Computed values

* Zr2MoCu (Fm-3m), V substituting for Mo, 1 in 8: HISS DOS near EF (about ±0.4 eV) 0.580 states/eV per atom, spin polarisation in the vicinity of the Fermi level -2.34 %, maximum atom-resolved spin moment 2.824 Bohr magnetons
* Ir₂PdSn₄ (R-3m), Pb-on-Sn substitution (Pb_Sn) (6-fold site), 1 in 16: HSE06 DOS near EF (about ±0.4 eV) 0.344 states/eV per atom
* ordered In₀.₂Al₀.₈N (Imm2), neutral Al interstitial (Alᵢ), 50-atom cell, from the pure elements: TM (remark: doubtful: it includes the strain energy of another functional's geometry) defect formation energy 4.7 eV
* Hf₂NiAg₃ (110) surface (P4mm), 9.7 Å film: AM05 (remark: doubtful: it includes the strain energy of another functional's geometry) surface energy per unit area 1.7 J/m²
* Fe8N, (101) film, about 8 Å thick, with Co for the outermost Fe: GGA-PBEsol computed E_gap 0.0 eV
* B-tantalum pentoxide: GGA-PBEsol unit-cell edge length a 12.82 Å, b-axis lattice constant 4.868 Å, cell parameter along the c axis 5.525 Å [experiment: a = 12.785, b = 4.854, c = 5.528 Å (X-ray powder diffraction, on the paper's own axes)]
* Ba3ZrTi2O9 (Amm2), S substituting for O (next to 1 Ti), 1 in 18: SevenNet-l3i5 (machine-learned potential) energy of substitution 3.2 eV
* Ag₂Cu (001) surface (P4/nmm), 11.1 Å film: EAM (force field) surface energy per unit area 1.0 J/m²